DFT results

r²SCAN shifted to the HSE06 gap + spin-orbit coupling gives NaI (space group Fm-3m) a zero-frequency electronic refractive index of 1.85, an electronic part of the relative permittivity (εel) of 3.42, a n at 589 nm of 1.90, an Abbe number (νd) of 25, a direct absorption onset at α = 1 μm⁻¹ of 4.48 eV and a theoretical blueshift of the absorption onset from the bandgap of 0.03 eV. Experimentally, NaI (Fm-3m) has a refractive index of 1.775 (Tl-activated) and an electronic permittivity of 3.01 (293 K).

r²SCAN shifted to the HSE06 gap gives monoclinic LiNd2IrO6 (lithium neodymium iridium oxide) (space group P21/c) a zero-frequency electronic refractive index of 2.54, an electronic part of the relative permittivity (εel) of 6.44, a n at 589 nm of 2.44, a long-wavelength refractive-index anisotropy of 0.212, a Δn(589 nm) of 0.763 and a direct absorption onset at α = 1 μm⁻¹ of 1.61 eV.

r²SCAN shifted to the HSE06 gap predicts that trigonal Rb3BiPa2O9 (rubidium bismuth protactinium oxide) (space group P-3m1) has a zero-frequency electronic refractive index of 2.09, an electronic part of the relative permittivity (εel) of 4.36, a n at 589 nm of 2.18, a long-wavelength refractive-index anisotropy of 0.005, a Δn(589 nm) of 0.006 and an Abbe number (νd) of 14.

r²SCAN+U shifted to the HSE06 gap gives tetragonal Rb2VF4 (rubidium vanadium fluoride) (space group I4/mmm) a zero-frequency electronic refractive index of 1.50, an electronic part of the relative permittivity (εel) of 2.24, a n at 589 nm of 1.51, a long-wavelength refractive-index anisotropy of 0.004, a Δn(589 nm) of 0.003 and an Abbe number (νd) of 73.

r²SCAN shifted to the HSE06 gap predicts that Ag2Co2NpS6 (space group C2/m) has a zero-frequency electronic refractive index of 3.49, an electronic part of the relative permittivity (εel) of 12.2, a n at 589 nm of 4.27, a long-wavelength refractive-index anisotropy of 0.530, a Δn(589 nm) of 1.074 and a direct absorption onset at α = 1 μm⁻¹ of 1.62 eV.

r²SCAN+rVV10 shifted to the HSE06 gap gives monoclinic ordered Cs1.5Na0.5InBr3 (space group C2/m) a zero-frequency electronic refractive index of 1.86, an electronic part of the relative permittivity (εel) of 3.46, a n at 589 nm of 1.93, a long-wavelength refractive-index anisotropy of 0.023, a Δn(589 nm) of 0.019 and an Abbe number (νd) of 17.

r²SCAN shifted to the HSE06 gap gives monoclinic Cs2AuF6 (cesium gold fluoride) (space group C2/m) a zero-frequency electronic refractive index of 1.68, an electronic part of the relative permittivity (εel) of 2.82, a n at 589 nm of 1.72, a long-wavelength refractive-index anisotropy of 0.079, a Δn(589 nm) of 0.115 and a direct absorption onset at α = 1 μm⁻¹ of 2.68 eV.

r²SCAN shifted to the HSE06 gap gives monoclinic NpF4 (neptunium fluoride) (space group C2/c) a zero-frequency electronic refractive index of 1.62, an electronic part of the relative permittivity (εel) of 2.61, a n at 589 nm of 1.64, a long-wavelength refractive-index anisotropy of 0.048, a Δn(589 nm) of 0.050 and an Abbe number (νd) of 39.

r²SCAN+rVV10 shifted to the HSE06 gap predicts that (BCl3)(BI2Cl) (space group Pm) has a zero-frequency electronic refractive index of 1.76, an electronic part of the relative permittivity (εel) of 3.11, a n at 589 nm of 1.80, a long-wavelength refractive-index anisotropy of 0.284, a Δn(589 nm) of 0.323 and an Abbe number (νd) of 26.

r²SCAN+rVV10 shifted to the HSE06 gap gives monoclinic C9H18N2O4 (space group P21) a zero-frequency electronic refractive index of 1.55, an electronic part of the relative permittivity (εel) of 2.41, a n at 589 nm of 1.57, a long-wavelength refractive-index anisotropy of 0.049, a Δn(589 nm) of 0.051 and an Abbe number (νd) of 59.

r²SCAN+U shifted to the HSE06 gap gives triclinic Mn3Cr2Nb(PO4)6 (space group P1) a zero-frequency electronic refractive index of 2.03, an electronic part of the relative permittivity (εel) of 4.11, a n at 589 nm of 1.55, a long-wavelength refractive-index anisotropy of 0.225, a Δn(589 nm) of 0.565 and a direct absorption onset at α = 1 μm⁻¹ of 1.51 eV.

r²SCAN shifted to the HSE06 gap + spin-orbit coupling gives trigonal Ba3PoSe2 (space group P-3m1) a zero-frequency electronic refractive index of 2.33, an electronic part of the relative permittivity (εel) of 5.43, a n at 589 nm of 2.69, a long-wavelength refractive-index anisotropy of 0.009, a Δn(589 nm) of 0.054 and a direct absorption onset at α = 1 μm⁻¹ of 2.08 eV.

r²SCAN shifted to the HSE06 gap gives cubic ordered Ba0.5Sr0.5Hf0.5Zr0.5O3 (space group F-43m) a zero-frequency electronic refractive index of 2.00, an electronic part of the relative permittivity (εel) of 3.98, a n at 589 nm of 2.03, an Abbe number (νd) of 39, a direct absorption onset at α = 1 μm⁻¹ of 5.25 eV and a theoretical blueshift of the absorption onset from the bandgap of 0.26 eV.

r²SCAN shifted to the HSE06 gap predicts that rhombohedral SrGeF6 (space group R-3) has a zero-frequency electronic refractive index of 1.40, an electronic part of the relative permittivity (εel) of 1.97, a n at 589 nm of 1.41, a long-wavelength refractive-index anisotropy of 0.002, a Δn(589 nm) of 0.002 and an Abbe number (νd) of 110.

r²SCAN shifted to the HSE06 gap predicts that monoclinic Gd4O4(BO3)Cl (space group P21/c) has a zero-frequency electronic refractive index of 1.89, an electronic part of the relative permittivity (εel) of 3.56, a n at 589 nm of 1.91, a long-wavelength refractive-index anisotropy of 0.040, a Δn(589 nm) of 0.042 and an Abbe number (νd) of 53.

r²SCAN+rVV10 shifted to the HSE06 gap gives orthorhombic Rb2AgInAs2 (rubidium silver indium arsenide) (space group Ibam) a zero-frequency electronic refractive index of 3.03, an electronic part of the relative permittivity (εel) of 9.17, a n at 589 nm of 3.60, a long-wavelength refractive-index anisotropy of 0.340, a Δn(589 nm) of 0.674 and a direct absorption onset at α = 1 μm⁻¹ of 0.95 eV.

r²SCAN shifted to the HSE06 gap predicts that CaNb2O6 (space group C2/m) has a zero-frequency electronic refractive index of 2.00, an electronic part of the relative permittivity (εel) of 4.00, a n at 589 nm of 2.04, a long-wavelength refractive-index anisotropy of 0.150, a Δn(589 nm) of 0.163 and an Abbe number (νd) of 34. In experiments on CaNb2O6 (fersmite, Pbcn), the refractive index is 2.08 (at 589 nm, middle principal value, natural mineral, about 6 wt% rare-earth oxides and 2 wt% TiO2).

r²SCAN shifted to the HSE06 gap + spin-orbit coupling predicts that monoclinic Cs3LaAc2Te6 (cesium lanthanum actinium telluride) (space group C2/m) has a zero-frequency electronic refractive index of 2.34, an electronic part of the relative permittivity (εel) of 5.46, a n at 589 nm of 2.58, a long-wavelength refractive-index anisotropy of 0.099, a Δn(589 nm) of 0.174 and a direct absorption onset at α = 1 μm⁻¹ of 2.52 eV.

r²SCAN shifted to the HSE06 gap gives monoclinic AgPtF5 (silver platinum fluoride) (space group C2/c) a zero-frequency electronic refractive index of 1.87, an electronic part of the relative permittivity (εel) of 3.51, a n at 589 nm of 1.89, a long-wavelength refractive-index anisotropy of 0.131, a Δn(589 nm) of 0.346 and a direct absorption onset at α = 1 μm⁻¹ of 1.80 eV.

r²SCAN shifted to the HSE06 gap gives tetragonal KTcF8 (potassium technetium fluoride) (space group P4/nmm) a zero-frequency electronic refractive index of 1.83, an electronic part of the relative permittivity (εel) of 3.34, a n at 589 nm of 1.91, a long-wavelength refractive-index anisotropy of 0.054, a Δn(589 nm) of 0.050 and a direct absorption onset at α = 1 μm⁻¹ of 2.93 eV.

r²SCAN+rVV10 shifted to the HSE06 gap predicts that rhombohedral K4SmHo3Se8 (potassium samarium holmium selenide) (space group R-3m) has a zero-frequency electronic refractive index of 2.29, an electronic part of the relative permittivity (εel) of 5.23, a n at 589 nm of 2.43, a long-wavelength refractive-index anisotropy of 0.127, a Δn(589 nm) of 0.177 and a direct absorption onset at α = 1 μm⁻¹ of 3.43 eV.

r²SCAN+rVV10 shifted to the HSE06 gap predicts that TlGdMnSe3 (space group Cmcm) has a zero-frequency electronic refractive index of 2.64, an electronic part of the relative permittivity (εel) of 6.99, a n at 589 nm of 2.90, a long-wavelength refractive-index anisotropy of 0.122, a Δn(589 nm) of 0.176 and a direct absorption onset at α = 1 μm⁻¹ of 2.66 eV.

r²SCAN+rVV10 shifted to the HSE06 gap gives monoclinic IrF5 (iridium fluoride) (space group C2/c) a zero-frequency electronic refractive index of 2.00, an electronic part of the relative permittivity (εel) of 4.01, a n at 589 nm of 2.00, a long-wavelength refractive-index anisotropy of 0.141, a Δn(589 nm) of 0.470 and a direct absorption onset at α = 1 μm⁻¹ of 1.82 eV.

r²SCAN+rVV10 shifted to the HSE06 gap gives monoclinic C11H15CrN2O10 (space group C2/c) a zero-frequency electronic refractive index of 1.71, an electronic part of the relative permittivity (εel) of 2.93, a n at 589 nm of 1.75, a long-wavelength refractive-index anisotropy of 0.422, a Δn(589 nm) of 0.477 and an Abbe number (νd) of 25.